## zinc-blende CdS
DFT (LDA) results
remark: without LO-TO splitting
highest Γ-point phonon frequency: 256 1/cm
experimental value: CdS (F-43m): highest zone-centre phonon = 246 cm⁻¹ (film, 4.1 nm, 100 K, in situ resonant Raman)

## chalcopyrite ZnSnP2 (I-42d)
DFT-PBE results
remark: without LO-TO splitting
highest Γ-point phonon frequency: 338 1/cm

## Sr2SnRuO6 (I4/m)
SevenNet-0 (machine-learned potential) results
remark: without LO-TO splitting
highest Γ-point phonon frequency: 707 1/cm

## lead bismuth tin oxide (PbBi2SnO6) (P4/mmm)
PET-OMat-S (machine-learned potential) results
remark: without LO-TO splitting
highest Γ-point phonon frequency: 557 1/cm

## silver lead arsenide (AgPbAs) (P4_2/mmc), at 3 GPa
SevenNet-l3i5 (machine-learned potential) results
remark: without LO-TO splitting
highest Γ-point phonon frequency: 251 1/cm

## rock-salt SrTe (Fm-3m), -1.6% biaxial strain in the (001) plane
DFT (r2SCAN) results
remark: without LO-TO splitting
highest Γ-point phonon frequency: 130 1/cm

## gallium yttrium nitride (GaYN2) (P-6m2)
DFT-PBEsol results
remark: without LO-TO splitting
highest Γ-point phonon frequency: 618 1/cm

## Cd3SSeTe (P3m1), +1.5% biaxial strain in the (0001) plane
PET-OMat-S (machine-learned potential) results
remark: without LO-TO splitting
highest Γ-point phonon frequency: 250 1/cm